TiS (P-6m2); DFT (PBE); volume: 15 Å³ per atom [experiment: TiS (R-3m): volume 14.86 Å³/atom (diffraction)]
Bi3 Sb1 Te6 (Cm, monoclinic), isolated sheet, 2-layer stack; PBE+D3(BJ) (remark: doubtful); ionization potential: 4.9 eV
Al2 Cu1 Ni1 (P4/mmm, tetragonal), (110) facet, 6.2 Å thick; DFT (PBE) (remark: doubtful: it includes the strain energy of another functional's geometry); surface energy: 1.2 J/m²
Fe1 O3 Ti1 (R3c, rhombohedral), Ge substituting for Fe, substituted fraction x = 1/8; DFT (PBE); net spin moment of the cell: 4.006 μB; largest spin moment on one atom: 3.333 μB